Calculated properties

Task: estimate the HSE06 result for a (110) slab of N2ScY (thickness ≈ 10 Å, indexed as {100} in the underlying cubic cell, In substituted for the outermost Y).
Answer: theoretical direct gap Eg,dir 1.371 eV

Q: What does PBEsol give for BaO2Sr (R-3m)?
A: The theoretical direct gap Eg,dir is 2.578 eV.

Task: estimate the PBE+D3(BJ) result for S substituting for P in wurtzite AlP (P63mc) (1 in 18) (remark: doubtful: it includes the strain energy of another functional's geometry).
Answer: ΔE_sub 0.41 eV

Q: What does PBE give for GeMoSi (Cmcm)?
A: The G_VRH is 154.8 GPa and the VRH-averaged elastic modulus E is 362.1 GPa.

Q: What does MACE-MPA-0+D3(BJ) (machine-learned potential) give for the CoIrSi2 (001) surface (P2_1) (thickness t = 4.6 Å)?
A: The E_surf is 2.33 J/m2.

Task: estimate the HSE06@PBE result for a two-dimensional structure of MoSe4W (Pmma) (N = 2 layers).
Answer: theoretical E_gap 1.64 eV
When Mo0.5W0.5Se2 (monolayer, P63/mmc) is measured, the optical gap is 1.65 eV (monolayer, 12 K, photoluminescence).

Q: What does r2SCAN give for SiSn (Cm) (remark: doubtful: it includes the strain energy of another functional's geometry)?
A: The formation energy is 0.15 eV per atom.

Q: What does LDA give for the AlGaN2 (11-20) surface (P3m1) (thickness t = 4.7 Å)?
A: The conduction band minimum below the vacuum level is 4.09 eV.

Q: What does PBEsol give for the (010) surface of HfTiO4 (hafnium titanate) (P2_12_12) (thickness t = 5.1 Å)?
A: The conduction band minimum below the vacuum level is 3.77 eV.

Q: What does LDA give for the Ba2IrO4 (001) surface (I4/mmm) (thickness t = 6.5 Å)?
A: The density of states N(E) averaged over approximately EF ± 0.2 eV is 0.478 states/eV per atom.

Task: estimate the PBE result for the Ni3Pd2 (001) surface (C2/m) (thickness t = 10.9 Å).
Answer: net spin moment 0.58 μB/atom

Q: What does rev-vdW-DF2 give for Si_Sb (site 1 of 3) in BiSb3Se6 (Cm) (on 1 of 9 sublattice sites)?
A: The unit cell dimension a is 7.012 Å, the b is 4.059 Å, the unit-cell edge length c is 19.20 Å, the mean dopant–neighbour distance over the 6 closest atoms is 2.736 Å and the relative change in volume per atom is -1.566 %.

Task: estimate the r2SCAN result for Li substituting for Na (site 1 of 2) in KNa4Cl5 (C2/m) (1 in 12).
Answer: ΔE_sub 0.20 eV

Q: What does SevenNet-0 (machine-learned potential) give for a neutral Sb vacancy in CuPt-ordered Ga2AsSb (R3m) (28-atom cell, from the pure elements)?
A: The E_form is 1.65 eV.

Task: estimate the PBE result for the C2SiTa (11-20) surface (R3m) (thickness t = 9.6 Å).
Answer: density of states N(E) averaged over approximately EF ± 0.2 eV 0.249 states/eV per atom

Q: What does MACE-MPA-0 (machine-learned potential) give for beta-tin (I4_1/amd)?
A: The mean atomic volume is 28.4 Å^3/atom.
As measured, it has a volume of 27.06 Å³/atom (298 K, diffraction).